Simulation summary

rigid-ion Morse (force field) run on ZnMg3O4 [Cmmm, orthorhombic] finished: V/N = 9 Å³/atom
DFT (LDA) run on silver tetrathiophosphate (Ag3PS4) [P-43m, cubic], +1.5% biaxial strain in the (111) plane finished: V/N = 20 Å³/atom; vs measured: unstrained Ag3PS4 (Pmn21): volume 21.32 Å³/atom (diffraction)
DFT (LDA) run on fcc Ir [Fm-3m] finished: V/N = 14 Å³/atom; vs measured: volume 14.15 Å³/atom (diffraction)
TM run on K2HfRuO6 [Fm-3m] (remark: doubtful) finished: V/N = 13 Å³/atom
rVV10 run on Pt3TiS6Te2 [P3m1, trigonal] finished: V/N = 21 Å³/atom
DFT (r2SCAN) run on BiMg4PN6 [Cm, monoclinic] finished: V/N = 13 Å³/atom
hybrid DFT (HSE06) run on TiNbCN [R3m, rhombohedral], at 7.5 GPa finished: V/N = 10 Å³/atom
r2SCAN+rVV10 run on Mg2Co3Ga [R-3m], -1% biaxial strain in the (0001) plane finished: V/N = 14 Å³/atom
OFR2 run on CoZr2As4 [P-4m2, tetragonal] finished: V/N = 18 Å³/atom
DFT (r2SCAN) run on CaSbO2Cl [P21/m, monoclinic], +2% biaxial strain in the (001) plane finished: V/N = 20 Å³/atom
PET-OMat-S+D3(BJ) (machine-learned potential) run on In2Ga3As4Sb [R3m, rhombohedral] finished: V/N = 26 Å³/atom
optB88-vdW run on titanium(IV) sulfide (TiS2) [P63mc, hexagonal] finished: V/N = 19 Å³/atom; vs measured: TiS2 (C2/m): volume 39.12 Å³/atom (diffraction)
DFT (r2SCAN) run on VRb2F4 [I4/mmm, tetragonal], -1% biaxial strain in the (001) plane finished: V/N = 17 Å³/atom
DFT (LDA) run on InAg2Ca [P4/mmm, tetragonal] finished: V/N = 20 Å³/atom
DFT (r2SCAN) run on In2B5P3As4 [R3m, rhombohedral] finished: V/N = 16 Å³/atom
PET-OMAD-S+D3(BJ) (machine-learned potential) run on Zn2Cd4Se3STe2 [C2, monoclinic] finished: V/N = 26 Å³/atom